Simulation summary

* ReAu₃Cu (space group C2/c): DFT (PBEsol) length of lattice vector a 4.754 angstrom, lattice parameter b 14.05 angstrom, lattice parameter c 4.766 angstrom, density 17.96 g/cm^3, mean NN distance 2.720 angstrom, lattice angle β of the conventional cell 102.5 °
* AgGaP₂Se₆ (space group P3̄1c), under biaxial strain of -1% in the (0001) plane: HSE06+D3 length of lattice vector a 6.307 angstrom, lattice parameter c 13.71 angstrom, density 5.016 g/cm^3, mean NN distance 2.293 angstrom, smallest first-neighbour distance of selenium 2.185 angstrom, distance from Se to its farthest first-shell neighbor 2.185 angstrom [experiment: unstrained AgGaP2Se6 (β, trigonal): density = 5.05 g/cm³ (calculated from lattice parameters, X-ray density); unstrained AgGaP2Se6 (P-31c): a = 6.375, c = 13.32 Å (diffraction)]
* SrTaF₇ (space group P2₁/m): r2SCAN meta-GGA length of lattice vector a 4.869 angstrom, lattice parameter b 7.217 angstrom, lattice parameter c 6.721 angstrom, density 5.663 g/cm^3, mean NN distance 2.018 angstrom, lattice angle β of the conventional cell 94.23 ° [experiment: a = 4.875, b = 7.196, c = 6.722 Å (cell quoted from ICSD 417254, on the paper's own axes)]
* Mn₃Ni (space group I4/mmm): DFT (PBEsol) length of lattice vector a 3.500 angstrom, lattice parameter c 13.85 angstrom, density 8.750 g/cm^3, mean NN distance 2.443 angstrom
* Ti₄CoAl₃ (space group Cm): r2SCAN meta-GGA length of lattice vector a 10.53 angstrom, lattice parameter b 3.022 angstrom, lattice parameter c 9.084 angstrom, density 4.483 g/cm^3, mean NN distance 2.610 angstrom, lattice angle β of the conventional cell 121.9 °
* C₂N₄O₄Te₃ (space group C2/c), +2.4% strain applied along the [010] axis: HSE06+D3 length of lattice vector a 14.28 angstrom, lattice parameter b 9.361 angstrom, lattice parameter c 9.182 angstrom, density 3.492 g/cm^3, mean NN distance 1.504 angstrom, smallest first-neighbour distance of oxygen 1.224 angstrom
* LaY₅Bi₆ (space group C2/m), -0.8% strain applied along the [100] axis: r2SCAN meta-GGA length of lattice vector a 7.750 angstrom, lattice parameter b 13.56 angstrom, lattice parameter c 7.839 angstrom, density 7.858 g/cm^3, mean NN distance 3.155 angstrom, smallest first-neighbour distance of yttrium 3.123 angstrom
* HfRe₂S₃Se₂Te (space group Cm): r2SCAN+rVV10 length of lattice vector a 17.17 angstrom, lattice parameter b 3.344 angstrom, lattice parameter c 6.809 angstrom, density 8.306 g/cm^3, mean NN distance 2.470 angstrom, lattice angle β of the conventional cell 107.5 °
* SrZn₂O₃ (space group Immm): HSE06 hybrid DFT length of lattice vector a 3.325 angstrom, lattice parameter b 4.275 angstrom, lattice parameter c 10.44 angstrom, density 5.962 g/cm^3, mean NN distance 2.106 angstrom
* Ca2CuO3 (space group Immm), at 15 GPa: r2SCAN meta-GGA length of lattice vector a 3.080 angstrom, lattice parameter b 3.690 angstrom, lattice parameter c 11.82 angstrom, density 4.738 g/cm^3, mean NN distance 1.996 angstrom, smallest first-neighbour distance of calcium 2.236 angstrom [experiment: Ca2CuO3 (Immm): a = 3.259, b = 3.779, c = 12.239 Å (diffraction, on the paper's own axes); Ca2CuO3 (Immm) at ambient pressure: density = 4.28 g/cm³ (single crystal, directly measured density)]
* C₄H₉N₇ (space group P2₁/m), under 6 GPa: r2SCAN+D3(BJ) length of lattice vector a 6.604 angstrom, lattice parameter b 5.827 angstrom, lattice parameter c 7.390 angstrom, density 1.813 g/cm^3, mean NN distance 1.128 angstrom, smallest first-neighbour distance of hydrogen 1.017 angstrom [experiment: C4H9N7 (P21/m): a = 7.004, b = 7.018, c = 7.719 Å (single crystal, 273.15 K, single-crystal X-ray diffraction, on the paper's own axes)]
* Sn₂TiO₄ (space group P4₂/mbc), under biaxial strain of +4.5% in the (001) plane: r2SCAN meta-GGA length of lattice vector a 8.925 angstrom, lattice parameter c 5.852 angstrom, density 4.977 g/cm^3, mean NN distance 2.028 angstrom, smallest first-neighbour distance of oxygen 1.979 angstrom, distance from O to its farthest first-shell neighbor 2.288 angstrom [experiment: unstrained Sn2TiO4 (P42/mbc): a = 8.492, c = 5.923 Å (X-ray diffraction)]
* Mg₃ZnS₃Te (space group Pm): r2SCAN meta-GGA length of lattice vector a 6.607 angstrom, lattice parameter b 4.122 angstrom, lattice parameter c 7.086 angstrom, density 3.116 g/cm^3, mean NN distance 2.431 angstrom, lattice angle β of the conventional cell 90.49 °
* BeCdZnSe₃ (space group Imm2), -2.4% strain applied along the [010] axis: HSE06 hybrid DFT length of lattice vector a 3.954 angstrom, lattice parameter b 3.857 angstrom, lattice parameter c 17.65 angstrom, density 5.229 g/cm^3, mean NN distance 2.390 angstrom, smallest first-neighbour distance of beryllium 2.278 angstrom
* Pb2CdSn2S5 (space group R-3m), +1% biaxial strain in the (0001) plane: HSE06 hybrid DFT length of lattice vector a 4.150 angstrom, lattice parameter c 49.62 angstrom, density 6.222 g/cm^3, mean NN distance 2.895 angstrom, smallest first-neighbour distance of tin 2.911 angstrom, distance from Sn to its farthest first-shell neighbor 2.916 angstrom
* Sr₂Rh₂GeSi (space group P4mm): r2SCAN meta-GGA length of lattice vector a 4.109 angstrom, lattice parameter c 8.940 angstrom, density 5.301 g/cm^3, mean NN distance 2.676 angstrom, smallest first-neighbour distance of rhodium 2.366 angstrom, distance from Rh to its farthest first-shell neighbor 2.464 angstrom
* Cs₂Te₃ (space group Cmc2₁), -1% strain applied along the [100] axis: r2SCAN meta-GGA length of lattice vector a 8.622 angstrom, lattice parameter b 12.40 angstrom, lattice parameter c 8.768 angstrom, density 4.597 g/cm^3, mean NN distance 3.222 angstrom, smallest first-neighbour distance of cesium 3.845 angstrom
* SiSb₄Te₇ (space group P3̄m1), under biaxial strain of +1.2% in the (0001) plane: r2SCAN+rVV10 length of lattice vector a 4.302 angstrom, lattice parameter c 23.77 angstrom, density 6.137 g/cm^3, mean NN distance 3.007 angstrom, smallest first-neighbour distance of tellurium 2.945 angstrom, distance from Te to its farthest first-shell neighbor 3.191 angstrom
* MnFeCo3PtNi2 (space group P2/m), +3.6% biaxial strain in the (001) plane: DFT (PBEsol) length of lattice vector a 5.247 angstrom, lattice parameter b 3.655 angstrom, lattice parameter c 4.978 angstrom, density 10.44 g/cm^3, mean NN distance 2.448 angstrom, smallest first-neighbour distance of iron 2.489 angstrom
* Co₂Pd₂Cu₃ (space group Imm2), -1% strain applied along the [100] axis: DFT (PBEsol) length of lattice vector a 2.589 angstrom, lattice parameter b 3.616 angstrom, lattice parameter c 18.10 angstrom, density 10.22 g/cm^3, mean NN distance 2.529 angstrom, smallest first-neighbour distance of palladium 2.546 angstrom
* HfTiV₂N₄ (space group Pmm2), +1.6% strain applied along the [001] axis: r2SCAN meta-GGA length of lattice vector a 3.011 angstrom, lattice parameter b 4.265 angstrom, lattice parameter c 6.103 angstrom, density 8.142 g/cm^3, mean NN distance 2.083 angstrom, smallest first-neighbour distance of titanium 2.063 angstrom
* Sc₃CoGa₃Ge₂ (space group P6̄2m), +1.5% strain applied along the [11̄00] axis: r2SCAN meta-GGA length of lattice vector a 6.699 angstrom, lattice parameter c 3.924 angstrom, density 6.024 g/cm^3, mean NN distance 2.572 angstrom, smallest first-neighbour distance of scandium 2.636 angstrom, distance from Sc to its farthest first-shell neighbor 3.167 angstrom
* MgAl2O4 (space group Cmcm), +1.2% biaxial strain in the (001) plane: r2SCAN meta-GGA length of lattice vector a 2.804 angstrom, lattice parameter b 9.268 angstrom, lattice parameter c 9.308 angstrom, density 3.906 g/cm^3, mean NN distance 1.907 angstrom, smallest first-neighbour distance of aluminum 1.835 angstrom [experiment: MgAl2O4 (Cmcm): a = 2.79, b = 9.213, c = 9.397 Å (single crystal, single-crystal X-ray diffraction, on the paper's own axes); unstrained MgAl2O4 (spinel, Fd-3m): density = 3.57 g/cm³ (polycrystal, Raytran spinel)]
* CaCdPH (space group P6₃mc), under biaxial strain of +1% in the (0001) plane: HSE06 hybrid DFT length of lattice vector a 4.291 angstrom, lattice parameter c 9.731 angstrom, density 3.948 g/cm^3, mean NN distance 2.218 angstrom, smallest first-neighbour distance of phosphorus 2.594 angstrom, distance from P to its farthest first-shell neighbor 2.594 angstrom